DFT results

Crystal & Space group & System & Method & Calculated bandgap energy [eV] & experimental value \\
\hline
ordered LiTa$_{0.5}$Nb$_{0.5}$O$_3$ & R3, No. 146 & - & LDA (VWN) & 4.08 & - \\
Ga4Al4Si3GeO20 & P1 & - & HSEsol & 5.25 & - \\
MoGeSi & Cmcm, No. 63 & (001) face, slab thickness = 4.6 Å & DFT (r2SCAN) & 0.00 & - \\
ordered Mg$_{0.5}$Zn$_{0.5}$SnO$_2$ & Cmmm, No. 65 & - & DFT (PBEsol) & 0.00 & - \\
cubic ZnS & - & (110) face, slab thickness = 5.7 Å & DFT-LDA & 2.25 & bulk ZnS (cubic, F-43m): band gap = 3.68 eV (298 K) \\
Lu2InAl2As & Amm2 & (010) surface, 8.4 Å film & PBE+D3 & 0.00 & - \\
θ-Al2O3 & C2/m & (110) surface, 8.6 Å film & HSE06@PBE & 4.95 & bulk Al2O3 (θ, C2/m): band gap = 7.4 eV \\
Cs2CuNbSe4 & Fddd & (100) surface, 5.7 Å film & hybrid DFT (HSE06) & 1.23 & - \\
Nb$_2$HfCN$_2$ & Immm, No. 71 & - & DFT (PBE) & 0.00 & - \\
Cr$_2$AsPS$_8$ & - & 2D form & hybrid DFT (HSE06) & 1.77 & - \\
ullmannite-type PdSbS & P2$_1$3, No. 198 & - & DFT (r2SCAN) & 0.00 & - \\
Bi$_2$In$_2$Ni$_3$ & C2/m, No. 12 & - & vdW-DF-C09 & 0.00 & - \\
Hf$_2$Y$_2$O$_7$ & C2/m, No. 12 & (010) face, slab thickness = 9.4 Å & HSE03 & 4.76 & - \\
ZnSn$_3$O$_4$ & Cmmm, No. 65 & - & DFT (PBEsol) & 0.00 & - \\
NaBiTi2O6 & C2/m & - & GW (G0W0@PBE) & 4.26 & Na0.5Bi0.5TiO3 (alloy, R3c): optical gap = 3.03 eV (ceramic, direct-gap Tauc extrapolation, UV-visible Tauc plot) \\
ScMgSe$_2$I & I-4m2, No. 119 & (100) face, slab thickness = 8.5 Å & DFT (PBEsol) & 0.79 & - \\
ordered In$_{0.5}$Ga$_{0.5}$Se & P-3m1, No. 164 & 2D form, 3-layer & DFT-LDA & 0.68 & - \\
β-GaSe & P6$_3$/mmc, No. 194 & - & GLLB-SC & 1.58 & band gap = 2.0 eV \\
NbBiC$_2$ & R3m, No. 160 & 2D form, 2-layer & r²SCAN+rVV10 & 0.00 & - \\
Ni & - & (111) film, about 12 Å thick, with Pd for the outermost Ni & DFT (PBEsol) & 0.00 & - \\
Au & - & (111) film, about 12 Å thick & LDA+SOC & 0.00 & - \\
B1 RbCl & - & - & HSE06@PBE & 6.23 & band gap = 8.2 eV (rocksalt, 80 K, direct, Γ15(3/2)-Γ1 interband threshold, optical absorption) \\
cubic perovskite PbCsBr$_3$ & - & - & HSE06@PBE & 2.14 & - \\
ordered In$_{0.5}$Al$_{0.5}$P & R3m, No. 160 & (11-20) face, slab thickness = 8.0 Å & DFT (PBE) & 1.46 & In0.5Al0.5P (alloy, F-43m): smallest direct gap = 2.69 eV (film, 5 K) \\
ZrO$_2$ & - & film, in (010) orientation,, ~8 Å thick, outermost Zr replaced by Hf & DFT (PBEsol) & 2.01 & - \\
GaS & R-3m, No. 166 & - & r²SCAN+rVV10 & 1.85 & GaS (3-layer polytype, R-3m): band gap = 2.55 eV (film, room-temperature photoluminescence) \\
Ti$_5$Te$_4$ & I4/m, No. 87 & (001) face, slab thickness = 5.6 Å & DFT (PBE) & 0.00 & - \\
Al$_5$Ni & C2/m, No. 12 & (100) face, slab thickness = 20.0 Å & DFT (PBEsol) & 0.00 & - \\
In$_2$Pd & I4/mmm, No. 139 & (010) face, slab thickness = 5.5 Å & optB88-vdW & 0.00 & - \\
Zn$_2$BeS$_2$Se & P3m1, No. 156 & (11-20) face, slab thickness = 7.5 Å & WC & 2.66 & - \\
double perovskite TaScBa$_2$O$_6$ & Fm-3m, No. 225 & - & DFT (r2SCAN) & 3.56 & band gap = 4.66 eV (powder, diffuse reflectance) \\
β-Y$_2$Si$_2$O$_7$ & - & (110) face, slab thickness = 5.4 Å & HSE06@PBE & 5.45 & - \\